Calculated properties

Crystal, Symmetry, System, experimental value, Method, Cell volume per atom [Å3/atom]
In2Ga3Al2P7, R3m, -, -, hybrid DFT (HSE06), 21.8
NiSi, "Pmmn, no. 59", -, NiSi (Pnma): volume 12.10 Å³/atom (diffraction), optPBE-vdW, 11.9
Sc4TeSe5, "C2, no. 5", -, -, DFT (r2SCAN), 25.4
CuHfSi2, "P4/nmm, no. 129", -, -, BLYP, 16.2
ilmenite-type SnZnO3, -, -1% uniaxial strain along [0001], -, DFT (r2SCAN), 11.4
InKO2, "R-3m, no. 166", -, -, SevenNet-l3i5 (machine-learned potential), 17.5
Pt2RhAg5, "P3m1, no. 156", -, -, DFT (PBEsol), 15.7
Bi3InS6, R3m, -, -, DFT (LDA), 23.7
Ru3Ta4, "P6/mmm, no. 191", -, -, MACE-MPA-0 (machine-learned potential), 16.4
Mo4Bi3AlN12, "C2, no. 5", -, -, DFT (r2SCAN), 14.6
PtNb2S6, C2/m, +1.2% biaxial strain in the (001) plane, -, r2SCAN+D3(BJ), 19.6
Ti2WSi2C5, "R3m, no. 160", at 2.5 GPa, -, PET-OMAD-S (machine-learned potential), 11.7